DFT results

compound  space group  system  lab value  theory  remark  result
InCuAu₂  P4/mmm  neutral copper monovacancy, biaxial ε∥ = +1% on (001), 32 atoms/cell  -  DFT-PBE  -  N(E) within ~0.4 eV of EF 0.305 states/eV per atom
TiScN₂  P4/mmm  -  -  DFT (LDA)  -  mean atomic volume 9.9 A^3/atom
Ga4TeSeS2  -  sheet  -  DFT-PBE  doubtful  electron affinity (EA) 3.94 eV
HfWCN  P3m1  (11-20) surface, 7.4 Å film  -  DFT-PBEsol  -  N(E) within ~0.2 eV of EF 0.540 states/eV per atom
FeCo (010)  Cmmm  t_film = 8.1 Å  -  DFT-PBE  -  surface energy 2.28 J/m²
Zn₃SSe₂ (101̄0)  P6₃mc  t_film = 3.4 Å  -  PET-OMAD-S (machine-learned potential)  -  surface energy 0.31 J/m²
BiSbTe₃  C2/m  sheet, 2-layer slab  -  vdW-DF-C09  -  electron affinity (EA) 4.42 eV
RbCsCl₂ (101̄0)  P3̄m1  t_film = 16.0 Å  -  HSE06@PBE  -  electron affinity (EA) 1.47 eV
Ti₂FeCuO₆  R3  neutral titanium monovacancy (site 1 of 2), 40-atom supercell  -  DFT-PBEsol  -  maximum local spin moment 3.600 μ_B
CoNiSi4  R-3m  neutral Si-on-Co antisite, 24-atom cell, from the pure elements  -  DFT (r2SCAN)  -  formation enthalpy 3.91 eV
ZnGeAsP  I212121  -  -  PBE+D3  -  ΔEf -0.16 eV atom⁻¹
ReMo₂TiS₈  Pmm2  neutral titanium-on-molybdenum antisite (site 1 of 2), 24-atom supercell  -  GFN1-xTB (tight binding)  doubtful: it relaxed to a cell whose proportions differ from the given one's by over 8%  N(E) within ~0.4 eV of EF 0.500 states/eV per atom
corundum-type titanium(III) oxide (0001)  R3̄c  t_film = 4.7 Å  -  SevenNet-l3i5 (machine-learned potential)  -  surface energy 1.07 J/m²
MgCd2ZnTe2Se2  P1  -  -  MACE-MPA-0 (machine-learned potential)  -  vt (polycrystal) 1.788 km/s; elastic Debye temperature θD 190.4 K
alpha-cristobalite-like carbon dioxide (001)  -  t_film = 4.2 Å  -  DFT-PBE  -  ionization potential (IP) 9.01 eV
ZnCd  -  (11-20) film, roughly 9 Å in thickness, outermost Cd sites occupied by Mg  -  DFT-PBE  -  mean nearest-neighbour distance 2.718 Å; vertical height h between the lowest and highest atoms 7.656 Å; nearest-neighbor distance between a substituted site and the rest of the film 2.858 Å
SnPbSe₂ (100)  P4/nmm  t_film = 6.5 Å  -  hybrid DFT (HSE06)  -  ionization potential (IP) 4.73 eV
NaKRb₂S₆  Cm  -  -  WC  doubtful: it includes the strain energy of another functional's geometry  ΔEf -0.79 eV atom⁻¹
InAl₅As₂P₄  P1  -  -  MACE-MPA-0+D3(BJ) (machine-learned potential)  -  ΔEf -0.46 eV atom⁻¹
Zn₂MgCdSe₄  P4̄2m  -  -  DFT-PBE  -  harmonic average of the effective mass of holes over crystal directions 0.277 mₑ; shear modulus (VRH average) 20.09 GPa; Hill-averaged Young's modulus 53.25 GPa; maximum zone-centre phonon frequency ω_max of the modelled cell 284.2 1/cm; ΔE_mix vs. P4̄3m CdZn₃Se₄ and P4̄3m CdMg₃Se₄ 5.059 meV per atom; Poisson's ratio νH in the Hill approximation 0.325
HgZnB₄C₂Si₂  Pm  -  -  DFT-PBEsol  -  density 5.008 g/cc; mean nearest-neighbour distance 1.866 Å; a 3.947 Å; b 2.892 Å; length of lattice vector c 11.31 Å; β (conventional cell) 90.54 degrees
In₄P₃As  Amm2  neutral phosphorus monovacancy (site 1 of 2), 32-atom cell, chemical potentials of the pure elements  -  DFT-PBEsol  -  formation enthalpy 2.26 eV
Ag3In2BiO6  C2/m  (010) surface, 5.1 Å film  -  PBEsol+D3(BJ)  -  ionization potential (IP) 4.79 eV
Sn₂Hf₂S₃TeSe₄  Pm  -  -  revPBE  doubtful: it includes the strain energy of another functional's geometry  ΔEf -0.78 eV atom⁻¹
Au₂Ti (001)  I4/mmm  t_film = 8.5 Å  -  DFT-PBE  -  N(E) within ~0.2 eV of EF 1.145 states/eV per atom; spin polarisation of the electronic states near the Fermi level 21.32 %; maximum local spin moment 0.546 μ_B
Pt₂Sn₂S₇Se  Cm  sheet, 2-layer slab  -  HSE06@PBE  -  theoretical min. direct gap 2.299 eV
SnSi₄Ge₅  Cm  -  -  DFT (r2SCAN)  doubtful: it includes the strain energy of another functional's geometry  ΔEf 0.05 eV atom⁻¹
molybdenum sulfide selenide  P3̄m1  -  MoSeS (P3m1): optical gap = 1.78 eV (film, 1 layer, 0 K, photoluminescence of the neutral exciton)  DFT (r2SCAN)  -  theoretical max. energy gap near EF 0.714 eV; theoretical energy separation between the highest filled and lowest empty states 0.714 eV
diamond cubic Si  Fd-3m  (001) surface, 21.8 Å film, hydrogen-capped  bulk Si (adamantine, Fd-3m): band gap = 1.12 eV (300 K)  HSE06@PBE  -  theoretical bandgap 1.40 eV
CuPt-ordered AlGaAs₂ (112̄0)  -  t_film = 10.2 Å  -  PET-OMat-S (machine-learned potential)  -  surface energy 0.63 J/m²
MgCdSe2  P3m1  -  -  DFT (r2SCAN)  -  a 4.281 Å; length of lattice vector c 6.951 Å
HfTi2  C2/m  -  -  DFT (LDA)  -  ΔEf 0.03 eV atom⁻¹